Computed values

crystal  symmetry  case  functional  work function φ [eV]  expt.
Ca1 In1 Pd1  Pnma  (001) face, outermost layer In, subsurface Pd  r²SCAN  3.84  -
Ga4 Mg1 Pt2 Sc1  Amm2  (102) face, outermost layer Mg, subsurface Ga  r²SCAN  4.08  -
Fe4 P12 U1  Im-3  (310) face, outermost layer P, subsurface 2 Fe  r²SCAN  4.77  -
Al4 Ge6 La3  P-3m1  (10-10) face, outermost layer half a layer of La, subsurface Al2Ge3  r²SCAN  2.84  -
Nb1 Rh1 Si1  Pnma  (100) face, outermost layer Rh, subsurface Si  r²SCAN  4.79  -
Cu2 Ga1 Mn1 S4  I-42m  (110) face, outermost layer Cu2S2, subsurface MnGaS2  r²SCAN  5.84  -
La5P4Se  Immm  (011) surface, ending in Se over La  r²SCAN+rVV10  4.07  -
A15 trivanadium silicide  -  (110) face, outermost layer half a layer of V, subsurface V and Si  r²SCAN  3.94  V3Si (A15 (beta-tungsten structure), Pm-3n): work function = 4.4 eV ((001) face, previous measurement quoted)
Pd2 Pu1 Si2  I4/mmm  (001) face, outermost layer Pu, subsurface Si  r²SCAN  2.47  -
Al24 Er4 Pt9  P-1  (010) face, outermost layer PtAl, subsurface Al, Al, PtAl, 2 Al, Al, PtAl, Er, Al and PtAl2  r²SCAN  4.57  -
HfNiGa  P-62m  (10-10) surface, ending in half a plane of HfNiGa over Ga  r²SCAN  4.26  -
CaPd4Ag  F-43m  (110) surface, ending in CaPd2Ag over 2 Pd  r²SCAN  3.76  -